DFT results

formula & space group & system & lab value & functional & remark & magnetic moment per atom [μB/atom] \\
\hline
(010) Fe3Al2 surface & Fdd2, #43 & 12.3 Å thick film & - & PBEsol & doubtful: the cells may differ in a second way, such as a distortion that only some of them made, so their differences needn't come from the stated change & 1.2 \\
CoNiCuAl3 & P4mm, #99 & - & - & SOGGA & - & 0.1 \\
YScCr2O8 & I-4m2 & (100) surface, 3.5 Å film & - & HSE06 & - & 0.2 \\
Pt5Ni4 & - & (001)-oriented film, thickness ≈ 8 Å, indexed as {210} in the underlying cubic cell, Au substituted for the outermost Ni & - & MVS & - & 0.4 \\
Ba2FeO2F2 & I4/mmm, #139 & - & - & r2SCAN & - & 0.5 \\
FePt3Cu2 & Cmmm & (010) surface, 5.8 Å film & - & HSE06 & - & 0.8 \\
BaSrCu6O8 & Immm, #71 & - & - & r2SCAN & doubtful & 0.1 \\
SrCuFe2F8 & Cmmm & - & - & TM & - & 0.8 \\
MnAu8Cu2 & C2/m, #12 & - & - & PBEsol & - & 0.4 \\
Fe10Si & - & (100)-oriented film, ≈10-Å-thick layer & - & optPBE-vdW & - & 2.1 \\
GdCrO4 & I41/amd & - & saturation moment per atom = 1.312 μB (powder, 4 K, SQUID magnetometry at 9 T) & PBEsol & - & 1.3 \\
Mn3Ge & Pm-3m & (311) surface, 6.5 Å film & - & r2SCAN & - & 2.8 \\
MnNi2S6 & C2/m, #12 & nanosheet, 1L & - & r2SCAN+rVV10 & - & 0.3 \\
Fe3Co2Pt4 & C2/m & - & - & BLYP & - & 1.5 \\
(110) Sc2CrF8 surface & C2/m, #12 & 5.1 Å thick film & - & r2SCAN+SOC & - & 0.4 \\
Fe5PtPdNi3 & Amm2 & (010) surface, 7.2 Å film & - & SOGGA & - & 1.7 \\
Fe & - & (0001)-oriented film, t ≈ 8 Å, outermost Fe atoms replaced with In & - & LDA+SOC & - & 0.4 \\
(010) Nb2Co3Cu surface & Ama2, #40 & 4.1 Å thick film & - & HSE06 & - & 0.8 \\
(100) FeCo8 surface & I4/mmm, #139 & 14.8 Å thick film & - & optPBE-vdW & - & 1.7 \\
ScHfIrCo & F-43m, #216 & - & - & PBEsol & - & 0.2 \\
(10-10) Co2NiGa3 surface & P-3m1, #164 & 3.5 Å thick film & - & PBEsol & - & 0.3 \\
GdNi4In & F-43m, #216 & - & saturation moment per atom = 1.15 μB (powder, 2 K, SQUID magnetometry) & r2SCAN & - & 1.1 \\
Co4NiAl3 & R3m & - & - & PBEsol & - & 0.6 \\
RuCo4Ni3 & Pmm2 & (110) surface, 4.1 Å film & - & HSE06 & - & 1.6 \\
(010) Sr2FeNbO6 surface & P2_1/c, #14 & 11.1 Å thick film & - & r2SCAN & not the ground state & 0.5 \\
Co4Zn & I4/m, #87 & - & - & r2SCAN & - & 1.4 \\
L12 Fe3Ni & Pm-3m & (111) surface, 8.0 Å film & - & WC & - & 2.0 \\
(10-10) LaMn3Ge2 surface & P6_3/mmc, #194 & 10.5 Å thick film & - & PBEsol & doubtful & 0.8 \\
Sr2CoReO6 & P21/c & (010) surface, 11.0 Å film & - & BEEF-vdW & not the ground state; doubtful & 0.2 \\
(100) CoNiGe surface & Pmc2_1, #26 & 9.4 Å thick film & - & LDA & - & 0.2 \\
Rh2Co & - & (0001)-oriented film, thickness ≈ 13 Å, indexed as {111} in the underlying cubic cell, Ag substituted for the outermost Rh & - & HSE12s & doubtful & 1.0 \\
Fe2CuAl3 & - & (110)-oriented film, t ≈ 8 Å, outermost Cu atoms replaced with Au & - & r2SCAN & - & 0.4 \\